First-principles data

With HSEsol, we obtain for PbSrTi2O6 (space group Fm-3m) (remark: doubtful: the step to a band edge, which was taken from another method's bands, may not hold here) a computed Eg (direct) of 3.421 eV.

Calculations on GaAl2Sb3 (space group Cc) with MACE-MPA-0 (machine-learned potential) yield an E_f of -0.17 eV/atom.

With PBE0@PBE, we obtain for a sheet of Bi2SeTe2 a computed band-gap energy of 1.90 eV.

With mBJ, we obtain for tetragonal Bi2ScAlO6 (space group P4/mmm, No. 123) (remark: doubtful) a directionally averaged hole effective mass (harmonic mean) of 1.512 m_e.

With PET-MAD-S 1.6 (machine-learned potential), we obtain for trigonal Hg6S3Se2Te (space group P3m1, No. 156) an E_f of -0.21 eV/atom.

With DFT-PBEsol, we obtain for tetragonal TiFe2Co2Ni7 (space group P-4m2, No. 115) a net magnetic moment μ of 0.92 μB/atom.

Calculations on Mg2Zn3O5 (space group R3m) with mBJ yield a me* of 0.39 m_e.

With DFT-PBEsol, we obtain for CuPt-ordered In2AsSb (space group R3m, No. 160) (remark: doubtful: it includes the strain energy of another functional's geometry) an E_f of -0.11 eV/atom.

Calculations on trigonal Sc3C2I (space group P-3m1, No. 164) with DFT-PBE yield an atomic volume of 17.2 Å3/atom.

Calculations on body-centered cubic W with revTPSS yield an elastic constant C44 of 162.1 GPa, a Poisson's ratio (Voigt–Reuss–Hill average) of 0.285, a polycrystalline longitudinal elastic wave velocity vl of 5.329 km/s, a S-wave velocity of the polycrystalline material of 2.924 km/s and a θD^el of 386.5 K. As measured, it has a C44 of 151.4 GPa (single crystal), a Poisson's ratio of 0.27 (polycrystal, 298 K, typical value, isotropic), a longitudinal speed of sound of 5221 m/s (293 K, annealed), a transverse speed of sound of 2.89 km/s (polycrystal, 295 K) and a Debye temperature of 388 K (bcc, 0 K, calorimetric).

Calculations on monoclinic Ba2Sb2O5 (space group P21/c, No. 14) (-1% biaxial strain in the (001) plane) with DFT-PBE yield a strain energy Es of 1.732 meV per atom and a mean in-plane normal stress in the tension-positive convention of -1.368 GPa.

With r²SCAN+rVV10, we obtain for trigonal NbW3S2Se6 (space group P3m1, No. 156) (+3.6% biaxial strain in the (0001) plane) a DOS within ~0.4 eV of EF of 0.216 states/eV per atom.

Calculations on trigonal In3Al2BN6 (space group P3m1, No. 156) with LAK yield an atomic volume of 12.6 Å3/atom.

Calculations on CuSnAl (space group Fmmm) with DFT (LDA) yield a DOS within ~0.2 eV of EF of 0.363 states/eV per atom.

Calculations on rhombohedral TiAl2NbCo8 (space group R3m, No. 160) with DFT (LDA) yield a net magnetic moment μ of 0.32 μB/atom.

Calculations on rhombohedral MgZn4O5 (space group R3m, No. 160) (+1% biaxial strain in the (10-10) plane) with MACE-MPA-0 (machine-learned potential) yield a strain energy Es of 1.449 meV per atom and a mean in-plane normal stress in the tension-positive convention of 1.861 GPa.

Calculations on VNb2CN2 (space group Immm) with MACE-MPA-0 (machine-learned potential) yield an E_f of -0.81 eV/atom.

With DFT-PBEsol, we obtain for Cd3SeTe2 (space group I-4m2) a computed Eg (direct) of 0.479 eV.

Calculations on monoclinic Y2Al3BN6 (space group Cm, No. 8) (at 1.5 GPa) with DFT-PBE yield an atomic volume of 12.3 Å3/atom.

Calculations on orthorhombic AlTaO4 (space group Cmc21, No. 36) with DFT-PBEsol yield a calculated density of 6.351 g cm⁻³, an average nearest-neighbor distance of 1.838 Å, a lattice parameter a of 3.618 Å, a b-axis lattice constant of 15.93 Å, a c-axis length of 4.933 Å and a mean bond length between the Al site and its 7 nearest neighbours of 2.215 Å. Measurements on AlTaO4 (alumotantite, Pbcn) find a density of 7.47 g/cm³.

With DFT-PBE, we obtain for rhombohedral InAlO3 (space group R-3c, No. 167) a directionally averaged hole effective mass (harmonic mean) of 1.836 m_e, a VRH shear modulus G of 71.92 GPa, a Hill-averaged Young's modulus of 190.5 GPa, an elastic constant C11 of 310.7 GPa and an elastic constant C12 of 209.0 GPa.

Calculations on Sr2InTaO6 (space group C2/m) (+1% biaxial strain in the (100) plane) with PET-OMat-S+D3(BJ) (machine-learned potential) yield an atomic volume of 13.8 Å3/atom. Measurements on unstrained Sr2InTaO6 (C2/m) find a volume of 13.61 Å³/atom (diffraction).

With DFT-PBEsol, we obtain for monoclinic SiGe5N8 (space group Pm, No. 6) a computed band-gap energy of 2.51 eV.

Calculations on orthorhombic Al3As2Sb (space group Imm2, No. 44) (+2.4% uniaxial strain along [100]) with DFT-PBEsol (remark: doubtful) yield an ε(0) of 12.6.